DFT results

Within PET-OMat-S (machine-learned potential), TiPtGe in P4/nmm is found to have an average volume per atom of 19.1 Å3/atom.
Hg5BeSe5Te in Pmm2 was studied in PBEsol, where its average volume per atom equals 27.7 Å3/atom.
Within AM05, Bi6AgCo in R-3 is found to have an average volume per atom of 26.8 Å3/atom.
antiperovskite SnCa3O (+0.75% biaxial strain in the (110) plane) was studied in r2SCAN, where its average volume per atom equals 22.8 Å3/atom. As measured, unstrained SnCa3O (Pm-3m) has a volume of 22.59 Å³/atom (diffraction).
Within HSE06, Al3BP4 in R3m is found to have an average volume per atom of 18.3 Å3/atom.
Ta2WGe2 in P4/mbm (+3% biaxial strain in the (001) plane) was studied in PET-OMAD-S (machine-learned potential), where its average volume per atom equals 16.2 Å3/atom.
PdHfP in P-62m was studied in PET-OMat-S (machine-learned potential), where its average volume per atom equals 15.9 Å3/atom.
Within SCAN+rVV10, Sr2TeCl2 in R-3m is found to have an average volume per atom of 33.3 Å3/atom.
Within PBEsol, Mg2Hg4SSe5 in P3m1 (-2% biaxial strain in the (0001) plane) is found to have an average volume per atom of 26.8 Å3/atom.
Within WC, PtBaSi3 in I4mm (-1.5% biaxial strain in the (001) plane) is found to have an average volume per atom of 19.1 Å3/atom.
NiCo4RuTi4 in P4/mmm (+0.75% biaxial strain in the (001) plane) was studied in PBEsol, where its average volume per atom equals 12.5 Å3/atom.
Within MACE-MPA-0 (machine-learned potential), LiSe in P63/mmc is found to have an average volume per atom of 19.8 Å3/atom.
Within PBEsol, Pd9MnNb2 in P4/mmm is found to have an average volume per atom of 14.8 Å3/atom.
ordered Hg0.8Zn0.2Se0.2Te0.8 in Cm was studied in Stillinger-Weber (force field), where its average volume per atom equals 31.4 Å3/atom.
ZnCo2RuSc4 in R-3m was studied in HSE06, where its average volume per atom equals 16.1 Å3/atom.
NiZr3Hf3Sb2 in P-62m was studied in PBEsol, where its average volume per atom equals 20.4 Å3/atom.